First-principles data

Pb₃S₂Se (Cmcm) by GGA-PBEsol → V/N 32.3 Å³ per atom
BeCuGaTe₃ (Cm) by revPBE0+SOC → V/N 26.2 Å³ per atom
VSb₂ (I4/mcm), -3% (110) biaxial strain by SG4 → V/N 18.6 Å³ per atom [experimental value: unstrained VSb2 (I4/mcm): volume 20.18 Å³/atom (293 K, diffraction)]
Al₄Te₄BrClI₂ (P1) by HSE06+D3(BJ) → V/N 32.8 Å³ per atom